Computed values

Calculations on ordered Mg0.5Cd0.5S in No. 1 with HSE yield a calculated energy gap of 2.99 eV. With HSE, we obtain for ordered MgGe0.5Si0.5As2 in No. 82 (in the unit cell of Mg2SnSiAs4) a calculated energy gap of 1.60 eV. With HSE, we obtain for V3WRu2 in No. 123 (remark: doubtful: it includes the strain energy of another functional's geometry) a ΔH_f of -0.34 eV per atom. Calculations on PbO2 in Pnnm with r²SCAN yield an atomic volume of 14.1 Å³ per atom. Measurements on PbO2 (P42/mnm) find a volume of 13.88 Å³/atom (diffraction). With rVV10, we obtain for PdNb2S4Te2 in No. 12 a density of states within about 0.4 eV of the Fermi energy of 0.274 states/eV per atom, an isotropic shear modulus μ (Hill approximation) of 16.43 GPa, an E_Hill of 43.08 GPa, a highest Gamma-point phonon wavenumber of the calculated cell of 347.2 cm⁻¹ and a Poisson's ratio (Voigt–Reuss–Hill average) of 0.311. Calculations on ZrP2 in No. 191 (in the unit cell of ZrGa2) with GGA-PBEsol yield a density of states within about 0.2 eV of the Fermi energy of 0.536 states/eV per atom and a ⟨v_F⟩ of 7.414 10⁵ m/s. With r2SCAN+D3(BJ), we obtain for La4Te3SeS2 in Pm an average nearest-neighbor distance around Te (CN = 3) of 3.088 Å and an average nearest-neighbor distance around Se (CN = 3) of 2.875 Å. With PET-OMat-S (machine-learned potential), we obtain for LaScAl2 in P4/mmm a C44 of 61.34 GPa and a Poisson's ratio (Voigt–Reuss–Hill average) of 0.282.